ordered Ge₀.₅Si₀.₅O₂ in Cmmm, #65, -2% uniaxial deformation along [001] | DFT-PBEsol | atomic volume: 8.6 Å3/atom
B2 nickel monoaluminide, +1.5% biaxial strain in (001), no Poisson relaxation | MACE-MPA-0 (machine-learned potential) (remark: without LO-TO splitting) | highest phonon wavenumber at q = 0 (without LO–TO splitting): 255 cm^-1
GeBiSbTe₄, two-dimensional (2D) nanosheet, +0.5% in-plane biaxial strain | DFT-PBEsol (remark: doubtful) | E_vac − E_VBM: 5.17 eV
InCrO₃ in R3c, #161, -1% (112̄0) biaxial strain | DFT-PBE | cell length a: 5.279 angstrom | lattice parameter c: 13.74 angstrom | mass density: 6.397 g/cc | average nearest-neighbor distance: 2.012 angstrom | shortest Cr–neighbor distance in the first coordination shell: 1.979 angstrom | maximum first-shell bond length around chromium: 2.058 angstrom
stishovite (SiO2) in P42/mnm, +3.6% shear strain between [100] and [001] | DFT-PBE | computed band gap: 5.48 eV [observed: unstrained SiO2 (P42/mnm): optical gap 8.75 eV (single crystal, 290 K, optical absorption threshold)]
Fe₇CoMnNi₅ in P4mm, #99 | DFT-PBEsol (remark: doubtful) | E_form: -0.02 eV atom⁻¹
MoSiC₂ in P6₃mc, #186, +1% uniaxial deformation along [0001] | DFT-PBEsol | atomic volume: 11.5 Å3/atom
AlGaMgO₄ in R3m, #160 | DFT-PBE | E_form: -2.38 eV atom⁻¹
h-boron nitride | rev-vdW-DF2 | cell length a: 2.510 angstrom | lattice parameter c: 6.548 angstrom | mass density: 2.307 g/cc | average nearest-neighbor distance: 1.449 angstrom | shortest N–neighbor distance in the first coordination shell: 1.449 angstrom | maximum first-shell bond length around nitrogen: 1.449 angstrom [observed: a = 2.51, c = 6.69 Å (hexagonal, 293 K), density 2.27 g/cm³ (h-BN)]
TiMoN₂ in P6̄m2, #187, +2% biaxial strain in (0001), no Poisson relaxation | DFT-PBEsol | average nearest-neighbor distance: 2.161 angstrom | shortest Mo–neighbor distance in the first coordination shell: 2.152 angstrom | maximum first-shell bond length around molybdenum: 2.152 angstrom
NiCl₂ (nickel chloride), two-dimensional (2D) nanosheet | DFT-PBE | max. atomic spin moment ms: 1.487 Bohr magnetons
LiMnNbO₄ in P4₃22, #95 | DFT-PBE | E_form: -2.24 eV atom⁻¹
Ta₃VO₁₀ in Pm, #6, +1% (001) biaxial strain | DFT-PBE | atomic volume: 13.9 Å3/atom
4H-SnS2 in P63mc, -0.8% biaxial strain in the (0001) plane | PBE+D3(BJ) | lowest zone-center optical phonon frequency (negative if imaginary): 28.58 cm^-1 | average high-frequency dielectric constant: 7.867 [observed: unstrained SnS2 (P-3m1): electronic permittivity 5.7 (along c, infrared reflectivity)]
Cs₂NaLaCl₆ (cesium sodium lanthanum chloride) in P4/mmm, #123 | MACE-MPA-0 (machine-learned potential) | lowest zone-center optical phonon frequency (negative if imaginary): -38.99 cm^-1
AgCu₂Al in R3m, #160 | PET-OMat-S (machine-learned potential) | E_form: -0.08 eV atom⁻¹
Tl2SeBr6 in Fm-3m | DFT (LDA) (remark: doubtful) | hole effective mass (harmonic mean over directions): 1.107 mₑ
MgCd₂SeTe₂ in Cm, #8, -1.5% uniaxial deformation along [010] | DFT-PBEsol | cell length a: 14.87 angstrom | length of lattice vector b: 4.419 angstrom | lattice parameter c: 6.375 angstrom | mass density: 5.118 g/cc | average nearest-neighbor distance: 2.665 angstrom | shortest Mg–neighbor distance in the first coordination shell: 2.563 angstrom
ordered In₀.₂₅Al₀.₇₅N in P3m1, #156 | DFT (r2SCAN) (remark: doubtful: it includes the strain energy of another functional's geometry) | E_form: -1.20 eV atom⁻¹
HfZrTiSiO₈ in P2, #3, +1% (100) biaxial strain | MACE-MPA-0+D3(BJ) (machine-learned potential) | atomic volume: 12.2 Å3/atom
Mg2TiMnO6 in P4/mmm | PET-OMat-S (machine-learned potential) (remark: not the ground state) | atomic volume: 10.9 Å3/atom
CsInCl₄ in P4₂/nmc, #137, -1.5% (001) biaxial strain | PET-OMat-S (machine-learned potential) | atomic volume: 40.5 Å3/atom
Ba₃ZrTi₂O₉ in P4mm, #99, uniaxial ε_[100] = +2.4%, ε⊥ = 0 | DFT-PBEsol | average nearest-neighbor distance: 2.154 angstrom | shortest Ti–neighbor distance in the first coordination shell: 1.871 angstrom | maximum first-shell bond length around titanium: 2.076 angstrom
CuInIr₄O₈ in F4̄3m, #216, -1.2% uniaxial deformation along [110] | DFT-PBE | mass density: 10.16 g/cc | average nearest-neighbor distance: 2.097 angstrom | shortest Ir–neighbor distance in the first coordination shell: 2.078 angstrom | maximum first-shell bond length around iridium: 2.095 angstrom | strain averaged over the two transverse directions: 0.474 %